First-principles data

InSbSe in P21/m
functional: r2SCAN+rVV10
ΔH_f: -0.41 eV per atom

wurtzite CoO
functional: HSE06
ΔH_f: -1.49 eV per atom
experiment: CoO (Fm-3m): formation enthalpy = -237.9 kJ/mol

Be1 Cu2 Ge1 S4 in I-4
functional: HSE06
ΔH_f: -0.64 eV per atom

C1 Y3 in P-3m1
functional: rev-vdW-DF2
ΔH_f: -0.24 eV per atom

Co3 Fe5 in Im-3m
functional: r2SCAN
ΔH_f: -0.18 eV per atom

Ga1 N1 Zr3 in Cmcm
functional: r2SCAN
ΔH_f: -1.19 eV per atom

Ge3 Sb1 Te5 Tl1 in R3m
functional: HSE06
ΔH_f: -0.12 eV per atom

hexagonal WC
functional: r2SCAN
ΔH_f: -0.17 eV per atom
experiment: formation enthalpy = -41 kJ/mol (simple hexagonal metal sublattice, 298 K)

Ba1 Bi1 Pt1 in P-6m2
functional: r2SCAN+rVV10
ΔH_f: -0.86 eV per atom

Ag8 B8 Hg1 O32 Zn15 in I-4
functional: r2SCANh
ΔH_f: -1.61 eV per atom

hübnerite (MnWO₄)
functional: r2SCAN+U+rVV10
ΔH_f: -2.26 eV per atom
experiment: formation enthalpy = -1305 kJ/mol (monoclinic, 298 K)

Sc2Ir6B in Fm-3m
functional: r2SCAN
ΔH_f: -0.82 eV per atom